First-principles data

Formula, Symmetry, System, Functional, Formation energy [eV per atom], experiment
Mg2RuH6, Fm-3m, -, r2SCAN+rVV10, -0.41, -
K2W3O9(TeO3), P21/c, -, r2SCAN meta-GGA, -2.16, -
SrCaZnO3, Cmcm, -, r2SCAN meta-GGA, -2.50, -
Ag5Ge, R32, -, DFT (PBEsol), 0.03, -
L12-ordered CuAu3, -, -, r2SCAN meta-GGA, -0.02, CuAu3 (phase not stated): formation enthalpy -16.1 kJ/mol (298 K)
CaPd2Zn3, P6/mmm, -, r2SCAN meta-GGA, -0.60, -
CsLa2Te3, R3m, -, r2SCAN meta-GGA, -1.77, -
AcBr2F, P63/mmc, -, r2SCAN+rVV10, -3.13, -
AcTeSe, P4/nmm, -, DFT-LDA, -1.66, -
Na2Be3Al2F14, P1, -, r2SCAN+rVV10, -3.53, -
TiCoP, Pnma, -, r2SCAN meta-GGA, -1.13, -
CsNa2Sb, Pmmn, -, r2SCAN+rVV10, -0.56, -
LaAcTe, I4/mmm, -, r2SCAN+rVV10, -1.16, -
rutile PdO2, -, NM calculation, r2SCAN+rVV10, -0.45, -
KBa4P3, I4/mcm, -, r2SCAN+rVV10, -1.03, -
Ba2IrSiC6, P-6m2, -, r2SCAN meta-GGA, -0.32, -
tI32-BaGe3, -, -, r2SCAN meta-GGA, -0.33, -
Rh3Te2, Cmcm, -, r2SCAN meta-GGA, -0.28, -
CaHfMoH6, F-43m, -, r2SCAN meta-GGA, -0.39, -
ThSnSb, P4/nmm, -, r2SCAN+rVV10, -0.78, -
CuAlI4, P-43m, -, r2SCAN+rVV10, -0.36, -
Ga(NH3)H3, Cmc21, -, HSE06+D3, -0.17, -
Bi2ScO4Cl, P4/mmm, -, r2SCAN+rVV10, -2.21, -
BaGeTe2, R-3m, -, r2SCAN meta-GGA, -0.93, -
CeRuP, I41md, -, DFT (PBE), -1.00, -
ThIr2BeSi, I4mm, -, r2SCAN meta-GGA, -0.98, -
InTeI, P63mc, -, r2SCAN+rVV10, -0.51, -
Ti4AlSiC2, P-6m2, -, DFT (PBEsol), -0.82, -
orthorhombic Sr2Si, Pnma, -, r2SCAN meta-GGA, -0.46, "formation enthalpy -119.1 kJ/mol (powder, 298 K, Knudsen effusion mass spectrometry and weight loss)"
Cs2SrBr4, I-42d, -, r2SCAN+rVV10, -2.17, -
CaY5As4, P-3m1, -, r2SCAN meta-GGA, -1.40, -
TiP-type ZrAs, -, -, r2SCAN+rVV10, -1.35, -